Simulation summary

Formula & Symmetry & Case & measured & Method & Result \\
\hline
aluminum sulfide (Al$_{2}$S$_{3}$) & Pnma & - & - & r2SCAN & average volume per atom 20.7 Å3/atom \\
strontium rhodium iridium boride (Sr$_{2}$Rh$_{3}$Ir$_{2}$B$_{4}$) & Fmmm & - & - & r2SCAN & rigidity modulus 94 GPa; Young's modulus 238 GPa \\
Sc2C3 & I-43d & - & - & r2SCAN, from the optical spectrum & free-carrier plasma frequency ω$_{p}$ 1.50 eV \\
Ca-Ni compound Ca$_{2}$Ni & Pnma & - & - & r2SCAN, from the Fermi surface & mean plasma frequency 2.68 eV \\
PtGeIr2S4 & Cc & temperature: 300 & - & Boltzmann equation in PET-MAD, on a structure that the potential relaxed and DFT didn't & fractional contribution of the wave-like channel to κ$_{ph}$ at T = 300 K from the BTE using a machine-learning potential (MLP) 1.00 %; 4ph share of the total scattering rate of heat-carrying phonons at 300 K (phonon BTE with an ML potential) 3.0 %; phonon MFP at 50% of cumulative κ$_{L}$ at 300 K from the Boltzmann transport equation with an MLIP 106.5 nm; κ$_{L}$ along a at 300 K (MLIP, BTE) 9.55 W m⁻¹ K⁻¹; MLIP-based phonon thermal conductivity in the b direction at 300 K from Boltzmann transport theory 13.57 W m⁻¹ K⁻¹; lattice thermal conductivity κ$_{L}$ in the c direction at 300 K from the phonon BTE with a machine learning interatomic potential 13.80 W m⁻¹ K⁻¹ \\
copper gallium aluminum selenide (Cu$_{2}$GaAlSe$_{4}$) & I$\bar{4}$ & temperature: 300 & - & r2SCAN & largest principal value of the r2SCAN BTE lattice thermal conductivity tensor at 300 K 7.06 W m⁻¹ K⁻¹; mean κ$_{lat}$ at 300 K with no phonon–isotope scattering (r2SCAN phonon BTE) 7.03 W m⁻¹ K⁻¹; r2SCAN BTE 4ph share of heat-carrying phonon scattering at T = 300 K 14.4 %; phonon mean free path at which the normalized cumulative κ$_{L}$ reaches 0.5 (BTE with r2SCAN, T = 300 K) 245.8 nm; lattice contribution to the thermal conductivity along a at 300 K (Boltzmann transport, r2SCAN functional) 6.94 W m⁻¹ K⁻¹; κ$_{lat}$,b (300 K, BTE, r2SCAN) 6.94 W m⁻¹ K⁻¹ \\
NaGeTaO$_{5}$ & C2/c & - & - & r2SCAN+rVV10 & bulk modulus K 94 GPa \\
Au$_{2}$BaSiS$_{4}$ & I222 & - & - & r2SCAN & average volume per atom 24.8 Å3/atom \\
molybdenum telluride (MoTe$_{2}$) & C2/m & - & MoTe2 (P63/mmc): volume 24.96 Å³/atom (diffraction) & r2SCAN & average volume per atom 27.9 Å3/atom \\
Nb$_{2}$Bi$_{3}$LaSrO$_{11}$Te (1 0 $\bar{1}$) & P2$_{1}$ & - & - & r2SCAN & γ$_{surf}$ 0.72 J/m2 \\
FeB-type HfSi & Pnma & - & - & r2SCAN & ρ × λ 32.2 10⁻¹⁶ Ω m²; product of bulk resistivity and mean free path along the most favourable axis 29.3 10⁻¹⁶ Ω m²; highest ρλ among the transport axes 35.2 10⁻¹⁶ Ω m²; current spin polarization (I$_{maj}$ − I$_{min}$)/(I$_{maj}$ + I$_{min}$) 0.00 % \\
cesium barium phosphide (CsBaP) & Pbcn & - & - & HSE06 & theoretical direct band gap 1.96 eV; theoretical fundamental gap including spin–orbit effects 1.96 eV \\
titanium gallium carbide (Ti$_{7}$GaC$_{8}$) & Fm$\bar{3}$m & - & - & r2SCAN & total magnetic moment per atom 0.00 μB/atom \\
LuB$_{3}$O$_{6}$ & R3c & - & - & HSE06 & theoretical band gap 6.81 eV \\
Sn$_{5}$MgY$_{2}$CaSr$_{3}$O$_{18}$ & P2$_{1}$/m & - & - & HSE06 & E$_{form}$ -2.41 eV/atom \\
Li-Pd-Ag compound Li$_{2}$PdAg & Fm$\bar{3}$m & - & - & r2SCAN & total magnetic moment per atom 0.00 μB/atom \\